DFT results

Q: What does r2SCAN give for NbMoAgAl5 (space group Pmm2)?
A: The atomic volume is 16 Å³/atom.

Task: estimate the SevenNet-0 (machine-learned potential) result for Ca2Hf2Ni11Pd (space group I4/mmm).
Answer: elastic stiffness coefficient c44 72.69 GPa, Poisson's ratio (Voigt–Reuss–Hill average) 0.334, aggregate compressional wave velocity V_P 4.956 km s⁻¹, transverse acoustic velocity v_T in polycrystalline form 2.477 km s⁻¹ and θ_D^el 345.0 K

Q: What does LDA give for tetragonal MgSc2Pb2 (space group No. 127) (remark: doubtful: it includes the strain energy of another functional's geometry)?
A: The formation energy is -0.4 eV atom⁻¹.

Task: estimate the HSE06+D3 result for triclinic C20H16Br2 (space group No. 2).
Answer: atomic volume 11 Å³/atom
In the lab, C20H16Br2 (P-1) shows a volume of 10.60 Å³/atom (133 K, diffraction).

Task: estimate the MACE-MPA-0 (machine-learned potential) result for monoclinic Ag4Cd2Sn2SOTe6 (space group No. 8).
Answer: Voigt–Reuss–Hill shear modulus 10.50 GPa, E_VRH 28.70 GPa, Poisson's ratio (Voigt–Reuss–Hill average) 0.367, aggregate compressional wave velocity V_P 2.937 km s⁻¹, transverse acoustic velocity v_T in polycrystalline form 1.346 km s⁻¹ and θ_D^el 144.4 K

Task: estimate the r2SCAN result for tetragonal Zn2STe (space group No. 122).
Answer: calculated energy gap 2.0 eV
Experiment gives ZnS0.5Te0.5 (alloy) a band gap of 2.36 eV.

Task: estimate the LDA result for ZnZrPd2 (space group P63/mmc).
Answer: DOS within ~0.2 eV of E_F 0.519 states/eV per atom

Task: estimate the PBEsol result for tetragonal TiNi4Al5 (space group No. 123) (biaxially strained by -2% in the (001) plane).
Answer: reflectance (589 nm) 52.23 %, real refractive index (589 nm) 2.417, extinction coefficient κ (λ = 589 nm) 2.926, real refractive index (193 nm) 1.671 and extinction coefficient κ (λ = 193 nm) 2.330

Task: estimate the MS-PBEl result for tetragonal ZrPt6Ag (space group No. 123) (biaxially strained by -1.2% in the (001) plane).
Answer: atomic volume 15 Å³/atom

Task: estimate the r²SCAN-L result for orthorhombic Ta5Al (space group No. 65) (uniaxial strain ∥ [010]: +2.25%).
Answer: DOS within ~0.2 eV of E_F 0.998 states/eV per atom

Q: What does PBEsol give for Y2Sc2O (space group P4/mmm) (at 8 GPa)?
A: The DOS within ~0.2 eV of E_F is 0.961 states/eV per atom.

Task: estimate the PBEsol result for trigonal LiTiSe2 (space group No. 164) (external pressure of 4 GPa).
Answer: lattice parameter a 3.502 Å, unit-cell edge length c 6.285 Å, theoretical density 5.292 g/cm³, avg. NN distance r_NN 2.554 Å and average nearest-neighbor distance at the 8-coordinate Ti site 2.696 Å
Experimentally, LiTiSe2 (P-3m1) at ambient pressure has a = 3.644, c = 6.48 Å.

Task: estimate the PBEsol result for rhombohedral RbPrSe2 (space group No. 166).
Answer: magnetization M 0.5 μ_B/atom

Task: estimate the GW (G₀W₀@PBE) result for cubic sodium selenoantimonate (space group No. 217) (external pressure of 4.5 GPa).
Answer: calculated direct gap E_g,dir 1.745 eV

Q: What does optPBE-vdW give for tetragonal CO2 (carbon dioxide) (space group No. 136)?
A: The atomic volume is 15 Å³/atom.
When CO2 (Pa-3) is measured, the volume is 14.82 Å³/atom (150 K, diffraction).

Q: What does SevenNet-l3i5 (machine-learned potential) give for CsRbO2 (space group C2/c)?
A: The atomic volume is 25 Å³/atom.

Task: estimate the RPA@r²SCAN result for tetragonal Na2TlNbO4 (space group No. 121).
Answer: formation energy -2.1 eV atom⁻¹

Task: estimate the SCAN+rVV10 result for trigonal ZrPt3Se6Te2 (space group No. 156).
Answer: calculated energy gap 0.0 eV

Q: What does PBEsol give for tetragonal NbMo2CrN2 (space group No. 99) (biaxially strained by +1% in the (001) plane)?
A: The lattice parameter a is 3.064 Å, the unit-cell edge length c is 7.513 Å, the theoretical density is 8.590 g/cm³, the avg. NN distance r_NN is 2.065 Å, the shortest N–neighbor distance in the first coordination shell is 1.984 Å and the longest N–X distance (X = first-shell neighbor) is 2.177 Å.

Task: estimate the PBEsol result for In5Sn3 (space group P4/mmm).
Answer: lowest ω_opt(Γ) (< 0 if imaginary) 26.66 cm^-1

Task: estimate the M06-SX result for trigonal SrNb2O6 (strontium metaniobate) (space group No. 162).
Answer: optical absorption threshold at 10 per micron 6.141 eV, reflectance (589 nm) 11.07 %, real refractive index (589 nm) 1.997, extinction coefficient κ (λ = 589 nm) 0.000, real refractive index (193 nm) 3.226 and extinction coefficient κ (λ = 193 nm) 0.697

Q: What does PBEsol give for Cr3Co (space group Pm-3n) (-0.8% uniaxial strain along [001])?
A: The E_strained − E_unstrained is 0.997 meV atom⁻¹ and the axial stress under uniaxial loading (tensile positive) is -3.541 GPa.

Task: estimate the PBEsol result for TaCo4Cu (space group F-43m).
Answer: elastic stiffness coefficient c44 109.3 GPa, maximum spin magnetic moment on a single atom 0.743 μB, MAE per atom (> 0 for easy axis) 0.000 meV atom⁻¹, E_MCA/V (easy axis positive) 0.000 MJ/m³, orbital moment of the most magnetic element 0.055 μB and Poisson's ratio (Voigt–Reuss–Hill average) 0.316

Task: estimate the WC result for trigonal PbSb2O6 (lead metaantimonate) (space group No. 162) (external pressure of 7.5 GPa).
Answer: calculated direct gap E_g,dir 2.123 eV

Task: estimate the PET-MAD-S 1.6 (machine-learned potential) result for tetragonal Zr2WAl (space group No. 123) (fixed Ti2WAl cell).
Answer: elastic stiffness coefficient c44 77.23 GPa, Poisson's ratio (Voigt–Reuss–Hill average) 0.377, aggregate compressional wave velocity V_P 5.271 km s⁻¹, transverse acoustic velocity v_T in polycrystalline form 2.343 km s⁻¹ and θ_D^el 311.9 K

Q: What does PBEsol give for LuGa2Al2 (space group I4/mmm) (-1% biaxial strain in the (001) plane)?
A: The atomic volume is 18 Å³/atom.

Task: estimate the r2SCAN result for monoclinic Si2H2Cl4 (space group No. 14) (remark: doubtful).
Answer: average electron effective mass 1.82 mₑ

Task: estimate the DD-r²SCANH result for Li7TaO6 (space group R3) (+0.5% biaxial strain in the (10-10) plane).
Answer: calculated direct gap E_g,dir 7.795 eV

Task: estimate the HSE06+D3(BJ) result for rhombohedral HfZrSnSe6 (space group No. 148).
Answer: calculated energy gap 0.7 eV

Task: estimate the WC result for tetragonal PtS (platinum(II) sulfide) (space group No. 131) (biaxially strained by +0.75% in the (001) plane).
Answer: atomic volume 19 Å³/atom
When unstrained PtS (P42/mmc) is measured, the volume is 18.36 Å³/atom (diffraction).

Task: estimate the PBEsol result for orthorhombic Ti2BN (space group No. 63) (uniaxial strain ∥ [010]: +3%).
Answer: atomic volume 10 Å³/atom

Q: What does r2SCAN give for orthorhombic Ti5Ga (space group No. 65)?
A: The θ_D^el is 414.3 K.